Computed values

TiPtZnIn (space group F-43m)
functional: DFT-r2SCAN
remark: without LO-TO splitting
ω$_{max}$(Γ): 183 1/cm

Ti4Mo3Cu (space group Pmmm)
functional: DFT (LDA)
theoretical energy band gap: 0.0 eV

CsLi$_{2}$Sb (space group Amm2)
functional: WC
theoretical energy band gap: 0.8 eV

Sr$_{2}$Au (space group Fm-3m)
functional: DFT-PBEsol
atomic volume: 36 Å³ per atom

Hf$_{3}$TiPb$_{2}$ (space group Fmm2)
functional: DFT-r2SCAN
atomic volume: 22 Å³ per atom

MgTiN2 (space group R-3m), +2% biaxial strain in the (0001) plane
functional: DFT-HSE06
atomic volume: 10 Å³ per atom

Mg$_{2}$SnO$_{4}$ (magnesium orthostannate) (space group Pbam)
functional: PBEsol+D3
remark: doubtful: it includes the strain energy of another functional's geometry
relative total energy (Fd-3m phase taken as zero): -5.01 meV atom⁻¹

InBiO$_{4}$ (space group P2/c), +1.5% biaxial strain in the (001) plane
functional: DFT-r2SCAN
longest center-to-vertex distance in the Bi coordination polyhedron: 2.198 Å
strain along the (001) plane normal: -1.318 %

Ti4C2AsSe (space group P-6m2)
functional: DFT-PBEsol
stiffness matrix element C33: 321.1 GPa
stiffness matrix element C44: 162.6 GPa
ν$_{VRH}$: 0.245
longitudinal acoustic velocity (polycrystalline average): 7.464 km/s
polycrystalline transverse sound velocity: 4.337 km/s
θ$_{D}$^el: 609.7 K

CoPtNi$_{2}$N (space group P4/mmm)
functional: DFT-PBEsol
remark: not the ground state
bulk modulus: 256 GPa

Cd$_{2}$Mg$_{3}$ZnTe$_{6}$ (space group P1)
functional: r2SCAN0
theoretical minimum direct energy gap: 3.394 eV

LaHf$_{2}$In$_{3}$ (space group P4/mmm)
functional: DFT-r2SCAN
atomic volume: 25 Å³ per atom

Mg$_{3}$BN$_{3}$ (magnesium boronitride) (space group P4/mmm)
functional: DFT (LDA)
atomic volume: 11 Å³ per atom
lab value: Mg3BN3 (P63/mmc): volume = 12.46 Å³/atom (diffraction)

Mo2Ru2CoIrSi6 (space group Fmm2)
functional: DFT-r2SCAN
longest center-to-vertex distance in the Ir coordination polyhedron: 2.525 Å

Ta$_{3}$Nb$_{2}$Au (space group P4/mmm)
functional: DFT-HSE06
electronic DOS in a window of about ±0.2 eV centered on the Fermi energy: 0.724 states/eV per atom

ZrPt$_{3}$B (space group Pm-3m)
functional: DFT-r2SCAN
wavenumber of the lowest-lying optical phonon at the Brillouin zone centre (negative if imaginary): -121.0 1/cm

LaMgNi2Ga2 (space group P-3m1), at 9 GPa
functional: BLYP
electronic DOS in a window of about ±0.2 eV centered on the Fermi energy: 0.610 states/eV per atom

Na$_{4}$Be$_{4}$AsP$_{3}$ (space group I4mm)
functional: DFT-r2SCAN
direction-averaged hole mass m$_{h}$ (harmonic mean): 0.367 mₑ
highest zone-center phonon frequency of the computed cell: 588.1 1/cm
alloy formation enthalpy from the P4/nmm parent compounds NaBeP and NaBeAs: 1.765 meV atom⁻¹

KAu2PSe4 (space group I222), at 6 GPa
functional: SevenNet-l3i5 (machine-learned potential)
remark: doubtful: it relaxed to a cell whose proportions differ from the given one's by over 8%; without LO-TO splitting
ω$_{max}$(Γ): 341 1/cm

Al$_{2}$Ga$_{2}$P$_{2}$NSb (space group Pmm2)
functional: DFT-r2SCAN
atomic volume: 19 Å³ per atom

Ge5S4Te (space group C2/m)
functional: PET-OMAD-S (machine-learned potential)
wavenumber of the lowest-lying optical phonon at the Brillouin zone centre (negative if imaginary): -92.65 1/cm

LaAuPb (space group P6$_{3}$mc)
functional: DFT-HSE06
G$_{Hill}$: 38.19 GPa
isotropic Young's modulus in the Voigt–Reuss–Hill (VRH) scheme: 96.49 GPa
stiffness matrix element C11: 128.2 GPa
stiffness matrix element C12: 62.82 GPa
stiffness matrix element C13: 38.29 GPa
stiffness matrix element C33: 92.63 GPa

In$_{5}$As$_{2}$Sb$_{3}$ (space group Imm2)
functional: HISS
theoretical minimum direct energy gap: 0.475 eV
lab value: InAs0.4Sb0.6 (alloy, F-43m): optical gap = 0.1 eV (298 K, approximate composition of gap minimum; may be raised by Moss-Burstein shift, optical absorption)

Mn$_{3}$HgTe$_{4}$ (space group Pm)
functional: DFT-PBEsol
remark: not the ground state
atomic volume: 31 Å³ per atom

BiInO$_{3}$ (bismuth indate) (space group Cm)
functional: DFT-HSE06
mass per unit volume: 7.521 g/cm3
mean NN distance: 2.084 Å
a: 5.708 Å
length of lattice vector b: 5.605 Å
cell parameter along the c axis: 5.157 Å
angle between the a and c axes of the conventional cell: 95.60 degrees

In$_{3}$Ga$_{2}$P$_{3}$As$_{2}$ (space group Imm2)
functional: MACE-MPA-0 (machine-learned potential)
remark: without LO-TO splitting
ω$_{max}$(Γ): 332 1/cm

BaPdO$_{3}$ (space group P6$_{3}$/mmc)
functional: LAK
remark: doubtful
direction-averaged hole mass m$_{h}$ (harmonic mean): 2.823 mₑ

CaSeS (space group Cmcm)
functional: DFT (LDA)
wavenumber of the lowest-lying optical phonon at the Brillouin zone centre (negative if imaginary): -67.38 1/cm

HfTi$_{3}$Ga$_{2}$N$_{2}$ (space group P3m1), on the lattice of HfV3Ga2N2
functional: DFT-r2SCAN
phonon-limited basal-plane resistivity at 300 K: 15.55 uOhm cm
phonon-limited electrical resistivity ρ$_{c}$ at 300 K: 39.73 uOhm cm
EPC constant λ: 0.270
electronic MFP λ$_{e}$ (T = 300 K): 9.523 nm

LuHBr$_{2}$ (space group P6$_{3}$/mmc)
functional: r2SCAN+D3(BJ)
wavenumber of the lowest-lying optical phonon at the Brillouin zone centre (negative if imaginary): 15.39 1/cm

Ba$_{3}$Sc$_{2}$ZrO$_{9}$ (space group P-3m1)
functional: DFT-HSE06
theoretical energy band gap: 0.0 eV

ScNbO$_{4}$ (scandium orthoniobate) (space group P2/c), on the lattice of AlNbO4
functional: DFT-HSE06
theoretical energy band gap: 4.9 eV
lab value: unstrained ScNbO4 (monoclinic wolframite-type, P2/c): band gap = 4.8 eV (powder, UV-vis diffuse reflectance)